## NiLaAs2 (space group P4/nmm), (001) plane strained biaxially by -1%
r2SCAN meta-GGA results
calculated band gap: 0.00 eV

## C10H20N6NiO8S2 (space group P-1), at a pressure of 0.5 GPa
HSE06+D3(BJ) results
remark: doubtful: the cell isn't fully relaxed
calculated band gap: 3.65 eV

## SmRbO2 (space group R-3m), +1.5% [0001] uniaxial strain
HSE06 hybrid DFT results
calculated band gap: 0.00 eV

## BeCN2 (space group I-42d), (001) biaxial strain, ε∥ = +1.5%, ε⊥ = 0
HSE06 hybrid DFT results
calculated band gap: 5.93 eV

## Mg3BN3 (space group P63/mmc)
r2SCANh results
calculated band gap: 2.42 eV

## RbNCO (space group R3m), on the lattice of KNCO
HSE06 hybrid DFT results
calculated band gap: 5.83 eV

## Ag7Al (space group Pmmm)
DFT-LDA results
calculated band gap: 0.00 eV

## Ga2ZnLu9 (space group Cmmm), constrained to the Y9ZnGa2 lattice
HISS results
calculated band gap: 0.00 eV

## USc6O12 (space group R-3)
r2SCANh results
calculated band gap: 3.32 eV

## Al4Ga3P6As (space group R3m)
HSE06 hybrid DFT results
calculated band gap: 1.83 eV

## Cd8Mg2S6TeSe3 (space group Pm), at a pressure of 6 GPa
GW (G0W0@r2SCAN) results
calculated band gap: 2.24 eV

## BiIn2Ni3 (space group P6/mmm)
HSE03 results
calculated band gap: 0.00 eV

## Pd3Fe5Co2 (space group P2/m)
HSE06 hybrid DFT results
calculated band gap: 0.00 eV

## ZnPt2Cr (space group P4/mmm)
DFT-LDA results
calculated band gap: 0.00 eV

## Al5AgW2Nb (space group C2)
WC results
calculated band gap: 0.00 eV

## Sc2SSe2 (space group R3m)
DD-RSH-CAM results
calculated band gap: 2.49 eV

## AlMo2N (space group P63/mmc), constrained to the Mo2CrN lattice
r2SCAN meta-GGA results
calculated band gap: 0.00 eV

## ScInGe2O7 (space group C2), C2 chemical order, 100% hetero-pairs
DFT (PBEsol) results
calculated band gap: 2.97 eV

## CdZn3S3Se (space group P3m1)
HSE06@PBE results
calculated band gap: 1.72 eV

## Sn5Ge10C (space group P3m1)
AM05 results
calculated band gap: 0.00 eV

## AlGa3Te3Se (space group Cm), -1% biaxial strain in the (001) plane
PBE0 results
calculated band gap: 2.15 eV

## NaAuO2 (space group Cmcm), +1% uniaxial strain along [010]
AM05 results
calculated band gap: 0.91 eV

## BaAg2SiO3Se (space group Cmm2), +1% biaxial strain in the (100) plane
revPBE0 results
calculated band gap: 2.02 eV

## SnWSe4 (space group C2/m)
r2SCAN+rVV10 results
calculated band gap: 0.00 eV

## HgCs (space group Pm-3m)
HISS+SOC results
calculated band gap: 0.00 eV

## C22F14 (space group C2/m), at a pressure of 4 GPa
HSE06+D3 results
calculated band gap: 2.97 eV
expt.: C22F14 (P21/c): band gap 2.5 eV (film, 10 nm)

## CoNbHfSi2 (space group C2/m), (010) plane strained biaxially by +3%
DFT (PBEsol) results
calculated band gap: 0.00 eV

## MoO3 (space group P-421m)
M06-SX results
calculated band gap: 2.75 eV
expt.: MoO3 (Pnma): band gap 2.8 eV (powder, diffuse reflectance)

## PuB6 (space group P4/mmm)
PBEsol+SOC results
calculated band gap: 0.00 eV

## PdNi2CuIn6 (space group Pm)
SG4 results
calculated band gap: 0.00 eV

## Ge4SPoTe2 (space group Fmm2), (001) plane strained biaxially by +2.4%
HSE06 hybrid DFT results
calculated band gap: 0.49 eV

## CrTa2Hf3N6 (space group P3m1)
HSE06 hybrid DFT results
calculated band gap: 0.00 eV